Calculated properties

Rb<sub>2</sub>GeBr<sub>3</sub>Cl<sub>2</sub>I (Cm, No. 8) by PET-OMat-S (machine-learned potential) => shear modulus (Hill average) 3.37 GPa, Young's modulus (Hill average) 8.87 GPa, Poisson's ratio (Hill average) 0.315, longitudinal speed of sound in a polycrystal 1.889 km/s, transverse speed of sound in a polycrystal 0.983 km/s, elastic Debye temperature 99.19 K
SrBaSbI (R3m, No. 160) by rev-vdW-DF2 => elastic constant C33 32.69 GPa, elastic constant C44 16.05 GPa, Poisson's ratio (Hill average) 0.251, longitudinal speed of sound in a polycrystal 3.051 km/s, transverse speed of sound in a polycrystal 1.760 km/s, elastic Debye temperature 165.9 K
CsCl-type AlIr, -0.75% biaxial strain in the (111) plane by DFT (PBEsol) => volume 13.3 Å³/atom
Sn<sub>2</sub>ScLiO<sub>6</sub> (R3, No. 146) by hybrid DFT (HSE06) => energy of formation -2.26 eV/atom
hexagonal MnRb<sub>2</sub>F<sub>6</sub>, spins alternating (0001) planes by DFT (r2SCAN) => volume 16.0 Å³/atom; vs measured: MnRb2F6 (P63mc): volume 15.67 Å³/atom (diffraction)
Al<sub>6</sub>N<sub>2</sub>P<sub>3</sub>As (P3m1, No. 156), at 2 GPa by hybrid DFT (HSE06) => calculated smallest direct gap 0.190 eV
RbCs<sub>3</sub>S<sub>2</sub> (P-4m2, No. 115) by r²SCAN+rVV10 => volume 42.5 Å³/atom
MnNaRb<sub>2</sub>H<sub>6</sub> (P-3m1, No. 164) by AM05 => calculated band gap 0.00 eV
Ni7LiCu4 (Pmm2) by rVV10 (remark: doubtful: it includes the strain energy of another functional's geometry) => energy of formation 0.02 eV/atom
TiIn<sub>2</sub>Te<sub>3</sub> (P2<sub>1</sub>/m, No. 11) by DFT-LDA => density of states within about 0.4 eV of the Fermi level 0.569 states/eV per atom
Sn<sub>4</sub>CdZnO<sub>6</sub> (Pm, No. 6) by DFT (PBEsol) => mean electron mass 0.78 m_e
MoNb<sub>2</sub>Ta<sub>3</sub>C<sub>6</sub> (P3m1, No. 156) by PET-OMat-S (machine-learned potential) => elastic constant C44 205.6 GPa, Poisson's ratio (Hill average) 0.265, longitudinal speed of sound in a polycrystal 6.913 km/s, transverse speed of sound in a polycrystal 3.909 km/s, elastic Debye temperature 579.0 K